Simulation summary

DFT-PBE run on B2 CaCd (Pm-3m), lattice fixed to that of CaIn finished: density of states within about 0.2 eV of the Fermi energy = 0.688 states/eV per atom, mean magnitude of the group velocity on the Fermi surface = 6.843 10⁵ m/s
WC run on TiWAl6 (P4/mmm), biaxial ε∥ = -0.8%, (001) plane finished: density of states within about 0.2 eV of the Fermi energy = 0.338 states/eV per atom
WC run on HfVO4 (R-3m) finished: density of states within about 0.2 eV of the Fermi energy = 0.514 states/eV per atom, spin polarization near the Fermi level = 100 %, maximum local spin moment = 0.998 Bohr magnetons
PW91 run on WTiS2Se2 (P3m1) finished: density of states within about 0.2 eV of the Fermi energy = 0.321 states/eV per atom
r²SCAN+rVV10 run on WMoP2Br2 (P-6m2), P = 0.5 GPa finished: density of states within about 0.2 eV of the Fermi energy = 0.987 states/eV per atom
DFT-PBE run on ScSbSeTe2 (R3m) (remark: doubtful) finished: density of states within about 0.2 eV of the Fermi energy = 0.020 states/eV per atom
DFT-PBEsol run on Pb2TiTaO6 (P4/mmm) finished: density of states within about 0.2 eV of the Fermi energy = 0.293 states/eV per atom, spin polarization near the Fermi level = 16.06 %, maximum local spin moment = 0.341 Bohr magnetons
rSCAN run on VPtS4 (P2/m) finished: density of states within about 0.2 eV of the Fermi energy = 0.418 states/eV per atom, spin polarization near the Fermi level = 65.69 %, maximum local spin moment = 1.315 Bohr magnetons
DFT-r2SCAN run on PbGe (P63mc), biaxial ε∥ = +0.75%, (11-20) plane finished: density of states within about 0.2 eV of the Fermi energy = 0.117 states/eV per atom, strain energy = 0.732 meV/atom, direction-averaged in-plane stress σip (positive for tension) = 0.635 GPa
DFT (LDA) run on RhCuAl2 (P4/mmm) finished: density of states within about 0.2 eV of the Fermi energy = 0.285 states/eV per atom, mean magnitude of the group velocity on the Fermi surface = 7.295 10⁵ m/s
DFT (LDA) run on WSn2S6 (P-3m1) finished: density of states within about 0.2 eV of the Fermi energy = 0.170 states/eV per atom
DFT-PBEsol run on HfRh3 (Pm-3m), at 5 GPa finished: density of states within about 0.2 eV of the Fermi energy = 0.828 states/eV per atom, mean magnitude of the group velocity on the Fermi surface = 4.513 10⁵ m/s, temperature of fusion (T_fus) = 2524 K [measured: HfRh3 (Pm-3m) at ambient pressure: melting point 2278 K (quoted from Okamoto's review of the experimental Hf-Rh phase diagram)]
DFT-PBE run on WC-type TaC finished: density of states within about 0.2 eV of the Fermi energy = 0.816 states/eV per atom, mean magnitude of the group velocity on the Fermi surface = 3.702 10⁵ m/s, polycrystalline shear modulus in the Voigt-Reuss-Hill approximation = 137.1 GPa, VRH-averaged elastic modulus E = 356.4 GPa, stiffness matrix element C11 = 526.2 GPa, stiffness matrix element C12 = 172.4 GPa [measured: TaC (B1, Fm-3m): shear modulus 220 GPa (300 K); TaC (Fm-3m): Young's modulus 560 GPa]
DFT-PBE run on Mo3CrN4 (P-6m2), biaxial ε∥ = +1.6%, (0001) plane finished: density of states within about 0.2 eV of the Fermi energy = 0.574 states/eV per atom, strain energy = 9.794 meV/atom, direction-averaged in-plane stress σip (positive for tension) = 9.982 GPa
DFT-r2SCAN run on TiPtSi2 (Pmn21) finished: density of states within about 0.2 eV of the Fermi energy = 0.398 states/eV per atom
AM05 run on PdNiGe (P3m1), biaxial ε∥ = -0.8%, (0001) plane finished: density of states within about 0.2 eV of the Fermi energy = 0.475 states/eV per atom
DFT-PBEsol run on SrCu2O3 (Cmmm), P = 1.5 GPa finished: density of states within about 0.2 eV of the Fermi energy = 0.306 states/eV per atom
DFT-PBE run on PdZnAl4 (I422), +2.4% biaxial strain in the (100) plane finished: density of states within about 0.2 eV of the Fermi energy = 0.360 states/eV per atom, strain energy = 6.291 meV/atom, direction-averaged in-plane stress σip (positive for tension) = 2.881 GPa
DFT-PBEsol run on B2 HfCo finished: density of states within about 0.2 eV of the Fermi energy = 1.017 states/eV per atom, mean magnitude of the group velocity on the Fermi surface = 3.547 10⁵ m/s, spin polarization near the Fermi level = -9.39 %, maximum local spin moment = 0.771 Bohr magnetons
r²SCAN+rVV10 run on Rb2BiPb3 (R-3m), lattice fixed to that of K2BiPb3 (remark: doubtful) finished: density of states within about 0.2 eV of the Fermi energy = 0.482 states/eV per atom
DFT-PBEsol run on WMnP2Br2 (P-6m2), on the lattice of WMoP2Br2 finished: density of states within about 0.2 eV of the Fermi energy = 0.860 states/eV per atom, spin polarization near the Fermi level = -2.97 %, maximum local spin moment = 3.937 Bohr magnetons
WC run on TiMoN2 (P-3m1), lattice fixed to that of HfMoN2 (remark: doubtful) finished: density of states within about 0.2 eV of the Fermi energy = 0.295 states/eV per atom
BLYP run on MoTe2, nanosheet, both in-plane lattice constants changed by -1.5% finished: density of states within about 0.2 eV of the Fermi energy = 0.191 states/eV per atom, strain energy = 6.024 meV/atom, mean in-plane 2D stress (positive = tensile) = -1.596 N/m
DFT (LDA) run on MnAl3N (P4/mmm) finished: density of states within about 0.2 eV of the Fermi energy = 0.529 states/eV per atom, spin polarization near the Fermi level = -19.00 %, maximum local spin moment = 3.134 Bohr magnetons
rev-vdW-DF2 run on InSbSeTe2 (Imm2), on the lattice of BiSbSeTe2 finished: density of states within about 0.2 eV of the Fermi energy = 0.543 states/eV per atom
WC run on rock-salt GdN, P = 12 GPa finished: density of states within about 0.2 eV of the Fermi energy = 0.086 states/eV per atom, spin polarization near the Fermi level = 48.97 %, maximum local spin moment = 6.945 Bohr magnetons [measured: GdN (Fm-3m): ordered moment 7 μB (film, 79.4 nm, for Gd, SQUID saturation magnetisation)]
AM05+SOC run on ordered NiSi0.25Ge0.75 (Pm), +3.6% [001]/[010] shear strain finished: density of states within about 0.2 eV of the Fermi energy = 0.299 states/eV per atom
DFT (LDA) run on CdPb3SeTe3 (P4/mmm), lattice fixed to that of CdHg3SeTe3 (remark: doubtful) finished: density of states within about 0.2 eV of the Fermi energy = 0.075 states/eV per atom
DFT-PBEsol run on TiWTaC3 (P3m1), -1.5% (0001) biaxial strain, out-of-plane dimension fixed finished: density of states within about 0.2 eV of the Fermi energy = 0.334 states/eV per atom, strain energy = 11.69 meV/atom, direction-averaged in-plane stress σip (positive for tension) = -12.31 GPa
DFT-PBE run on KNaCo4Se4 (C2/m) finished: density of states within about 0.2 eV of the Fermi energy = 0.792 states/eV per atom, spin polarization near the Fermi level = 29.57 %, maximum local spin moment = 0.950 Bohr magnetons
DFT (LDA) run on SbNbTe4, nanosheet, +2% in-plane uniaxial strain perpendicular to the shortest lattice vector finished: density of states within about 0.2 eV of the Fermi energy = 0.659 states/eV per atom
DFT-PBE run on HfZr4N5 (R-3m), +2% biaxial strain in the (0001) plane finished: density of states within about 0.2 eV of the Fermi energy = 0.341 states/eV per atom, strain energy = 12.21 meV/atom, direction-averaged in-plane stress σip (positive for tension) = 8.310 GPa